kesterite Cu₂ZnSiS₄, cell parameters taken from Cu₂ZnGeS₄ by r²SCAN → elastic stiffness coefficient c13 58.48 GPa, elastic stiffness coefficient c33 109.3 GPa, elastic stiffness coefficient c44 51.65 GPa, Hill-averaged Poisson ratio 0.279, speed of sound (longitudinal, polycrystalline) 5.657 km s⁻¹, polycrystalline transverse sound velocity 3.132 km s⁻¹
MnPtNi₂ (space group P4/mmm) by HSE03 (remark: doubtful) → net magnetization 1.4 μB per atom
Na2SnBrI3 (space group I4mm), at 6 GPa by PET-OMAD-S (machine-learned potential) → cell volume per atom 32 Å^3/atom
AgCu₂I₄ (space group P-42m) by HSE06 → average DOS within approximately ±0.2 eV of the Fermi level 0.589 states/eV per atom
Zn₃Hg₂STe₄ (space group R3m) by r²SCAN (remark: without LO-TO splitting) → maximum zone-center phonon frequency (no LO-TO splitting) 264 1/cm
Cu2CdSiSe2Te2 (space group C2), on the lattice of Cu2CdSiS2Te2 by HSE06 → computed minimum direct energy gap 1.623 eV, median optical transition energy E_med 5.097 eV
Mg₂Sc₂Pd₃Pt₉ (space group Cm), Cm ordered phase, 33% dissimilar pairs by r²SCAN → theoretical density 14.88 g/cc, nearest-neighbor distance averaged over all atoms 2.770 Å, a-axis length 16.75 Å, unit-cell parameter b 5.593 Å, unit-cell parameter c 5.595 Å, conventional unit cell angle β 109.5 deg
LaGeTaO₆ (space group P4₂nm) by SevenNet-0 (machine-learned potential) → lowest zone-center optical phonon frequency (negative if imaginary) 14.65 1/cm
Mg₄Pd₂GaAl (space group P-6m2) by PET-OMat-S (machine-learned potential) → incompressibility 75 GPa
FeNi (space group Pm-3m) by GGA-PBEsol → net magnetization 1.7 μB per atom; vs experiment: Fe0.5Ni0.5 (alloy, Fm-3m): saturation moment per atom 1.65 μB (magnetisation)
Pb2CdSnSe4 (space group P3m1) by HSE06 → formation energy from the elements -0.4 eV/atom
V₇Co (space group Pm-3) by r²SCAN → cell volume per atom 13 Å^3/atom
CaAu4In2 (space group I4/mmm) by M06-SX → average DOS within approximately ±0.2 eV of the Fermi level 0.236 states/eV per atom
wolframite-type GaTaO4 (space group P2/c), -1% biaxial strain in the (010) plane by HSE06+BSE (remark: doubtful: the k-points may have missed a band edge, or a crossing of bands) → binding energy of the lowest Q = 0 exciton 0.568 eV
Cu3Ag3Sn2Sb2 (space group Pm) by LDA → cell volume per atom 19 Å^3/atom
HfZr₃O₈ (space group P1), -0.75% biaxial strain parallel to (001) by r²SCAN → longest O–neighbour distance in the first coordination sphere 2.259 Å, strain perpendicular to the (001) plane 0.510 %